DFT results

half-Heusler IrTaGe
functional: PBEsol
remark: without LO-TO splitting
highest phonon wavenumber at q = 0 (without LO–TO splitting): 210 cm-1

orthorhombic AlGaBP3 (space group C2221, #20)
functional: LDA
enthalpy of formation: -0.39 eV per atom

tetragonal Al3NiMn2 (space group P4/mmm, #123)
functional: PBEsol
volume: 12.3 Å³ per atom

trigonal ZnCdCuO3 (space group P-3m1, #164)
functional: r2SCAN
density: 7.527 g cm⁻³
average nearest-neighbour interatomic distance: 2.169 angstrom
lattice parameter a: 3.104 angstrom
cell length c: 15.30 angstrom
⟨d⟩ from the Cu site to its 6 NNs: 2.136 angstrom

YNiGe2 (space group R-3m)
functional: r2SCAN+rVV10
remark: doubtful: it includes the strain energy of another functional's geometry
enthalpy of formation: -0.71 eV per atom

NbRuNiAl (space group I-4m2)
functional: SevenNet-l3i5 (machine-learned potential)
volume: 14.3 Å³ per atom

tetragonal Ga5NiSc (space group P4/mmm, #123)
functional: PET-OMat-S (machine-learned potential)
enthalpy of formation: -0.43 eV per atom

orthorhombic In2PtPd (space group Immm, #71)
functional: HSE06
theoretical band gap: 0.00 eV

triclinic ordered Al0.5Ga1.5Se3 (space group P1, #1), at the lattice parameters of AlGa3S6
functional: r2SCAN
theoretical smallest valence-to-conduction band gap at the same k-point: 1.671 eV

MnCo2Sn3 (space group Cmmm), +1% biaxial strain in the (100) plane
functional: HSE06
remark: doubtful: it relaxed to a cell whose proportions differ from the given one's by over 8%
theoretical band gap: 0.00 eV

tetragonal plumbic chloride (space group I-42m, #121), at 1.5 GPa
functional: HSE06+D3
volume: 29.0 Å³ per atom
experiment: PbCl4 (C2/c) at ambient pressure: volume 30.40 Å³/atom (150 K, diffraction)

anhydrite (anhydrous calcium sulfate), +0.8% [100] uniaxial strain
functional: r2SCAN
theoretical band gap: 6.89 eV

rhombohedral ZnCdBe2Se4 (space group R3m, #160)
functional: PET-MAD-S 1.6 (machine-learned potential)
volume: 21.3 Å³ per atom

monoclinic aluminum orthoniobate (space group P2/c, #13), +1% (100) biaxial strain
functional: LDA
theoretical smallest valence-to-conduction band gap at the same k-point: 3.123 eV

rhombohedral NiAlF6 (space group R-3, #148)
functional: HSE06
highest spin moment of any atom: 2.390 μ_B

monoclinic HgSn2Pb3Te6 (space group C2/m, #12)
functional: HSE06
theoretical band gap: 0.00 eV

monoclinic Al2Ga3N4P (space group Cm, #8), -2% (010) biaxial strain
functional: r2SCAN
distance from phosphorus to the furthest atom in its first coordination sphere: 2.247 angstrom
out-of-plane strain normal to (010): 1.127 %

Na2ThBrCl5 (space group Cm)
functional: r2SCAN+D3(BJ)
density: 3.373 g cm⁻³
average nearest-neighbour interatomic distance: 2.730 angstrom
lattice parameter a: 7.129 angstrom
cell parameter along the b axis: 12.30 angstrom
cell length c: 6.009 angstrom
β angle of the conventional unit cell: 90.96 °

CoBi2O6 (space group P-31m), +2.4% uniaxial strain along [0001]
functional: r2SCAN
remark: doubtful: two programs disagree under PBEsol
lattice parameter a: 5.426 angstrom
cell length c: 4.492 angstrom
average nearest-neighbour interatomic distance: 2.130 angstrom
shortest O–neighbor distance in the first coordination shell: 2.130 angstrom
distance from oxygen to the furthest atom in its first coordination sphere: 2.130 angstrom
⟨ε⊥⟩: -0.507 %

cubic SnMn4Mg (space group F-43m, #216)
functional: PBEsol
enthalpy of formation: 0.18 eV per atom

orthorhombic yttrium monoaluminate (space group Pnma, #62), -2.4% (001) biaxial strain
functional: PBEsol
total (electronic + ionic) dielectric constant: 16.7
experiment: unstrained YAlO3 (Pnma): static permittivity 16 (300 K, at 10 GHz)

AuBr (space group I41/amd), on the lattice of AuCl
functional: PBEsol
CBM effective mass: 0.10 mₑ

orthorhombic Rh5Cr (space group Cmmm, #65)
functional: PBEsol+DMFT
theoretical band gap: 0.00 eV

triclinic ZnCu2GeTe2Se2 (space group P1, #1)
functional: TPSSh
theoretical band gap: 0.72 eV